Calculated properties

rVV10 gives a free-standing 2D crystal of Br4CdFe (C2/m) (1 layer) an energy of cleavage of 0.27 J m-2.

BLYP gives BiAsO4 (I41/a) a calculated minimum vertical band gap of 3.080 eV.

LDA gives AsIn2O5 (P-1) an electron band mass of 0.60 m₀.

GGA-PBEsol gives the Co2GeSi (1 0 0) surface (P2_1) (4.5 Å film) a ⟨dNN⟩ of 2.322 Å, a slab thickness between the outermost nuclei of 3.092 Å and a minimum interatomic distance of 2.276 Å.

SevenNet-l3i5 (machine-learned potential) gives the GaO3Sc (11-20) surface (R-3) (7.8 Å film) a surface energy of 1.21 J m-2.

PBE+D3(BJ) gives Al_Hg in HgS3Zn2 (P6_3mc) (1 in 6) (remark: doubtful: it includes the strain energy of another functional's geometry) a substitutional energy of -1.44 eV.

GGA-PBE gives the CoMnTi2 (1 1 0) surface (P4/mmm) (4.2 Å film) (remark: doubtful: it includes the strain energy of another functional's geometry) a surface energy of 2.41 J m-2.

GGA-PBEsol predicts that the Co5Ru (1 0 0) surface (C2/m) (6.1 Å film) has a maximum local spin moment of 1.754 Bohr magnetons.

r²SCAN predicts that neutral Te_Se in Al2SeTe (R3m) (28-atom cell) has a calculated maximum gap around the Fermi energy of 1.085 eV and a calculated gap between the highest occupied and lowest unoccupied levels of 1.085 eV.

GGA-PBEsol predicts that Ga_Cd in CdSeTeZn (R3m) (1 in 7) has a substitutional energy of 0.97 eV.

r²SCAN predicts that Ag3AsCa3P2 (P-62m) has an a-axis lattice constant of 7.097 Å, a c-axis lattice parameter of 8.418 Å, a D_calc of 5.252 g/cc, a ⟨dNN⟩ of 2.784 Å and an average distance between As and its 9 nearest neighbours of 2.933 Å.

LDA predicts that a sheet of HfTaSe4 has a N(E) within ~0.4 eV of EF of 0.382 states/eV per atom.

Experimentally, bulk O2Si (amorphous, fused silica) has a band gap of 9.0 eV (298 K). HSE06@PBE predicts that the O2Si (0 1 0) surface (Pna2_1) (14.3 Å film) has a calculated VBM–CBM gap of 5.62 eV.

Experiment gives F2Sr (fluorite, Fm-3m) a surface energy of 0.356 J/m² (controlled cleavage). GGA-PBEsol predicts that the fluorite F2Sr (1 1 0) surface (12.0 Å film) (remark: doubtful: it includes the strain energy of another functional's geometry) has a surface energy of 0.57 J m-2.

GGA-PBEsol predicts that neutral V_Li in HLi (R-3m) (under -2.4% of biaxial strain in the (111) plane, 54-atom cell, H-rich) has a formation energy of 2.19 eV.

r²SCAN gives ZrPtSn (F-43m) an E_form of -1.16 eV/atom.

GGA-PBE gives the wurtzite ClCu (10-10) surface (P6_3mc) (12.9 Å film) (remark: doubtful: it includes the strain energy of another functional's geometry) a surface energy of -0.16 J m-2.

GGA-PBEsol gives the HfSi4Ti (0 1 0) surface (Amm2) (7.2 Å film) a N(E) within ~0.2 eV of EF of 0.662 states/eV per atom.

In experiments on O2Ti (P42/mnm), the volume is 10.39 Å³/atom (diffraction). rigid-ion Morse (force field) gives O2Ti (P3_121) a cell volume per atom of 19.2 Å³ per atom.

HSEsol predicts that Ge2PbS2Se2Sn (P1) (remark: doubtful: it includes the strain energy of another functional's geometry) has a mixing enthalpy with respect to Pm SnGe3Se2S2 and Pm SnPb3Se2S2 of 8.255 meV/atom.

Experimentally, NNb (phase not stated) has a work function of 3.92 eV. r²SCAN+SOC predicts that the WC-type NNb (11-20) surface (P-6m2) (5.9 Å film) has a work function Φ of 4.07 eV.

MACE-MPA-0 (machine-learned potential) predicts that the Al2NbNi (1 0 0) surface (I-4m2) (9.4 Å film) has a surface energy of 1.77 J m-2.

PBE+D3(BJ) gives the (11-20) surface of CdHgBe2S4 (P3m1) (5.6 Å film) an IP of 5.80 eV.

r²SCAN+D3(BJ)-ATM predicts that cementite-type PPd3 has a N(E) within ~0.4 eV of EF of 0.347 states/eV per atom.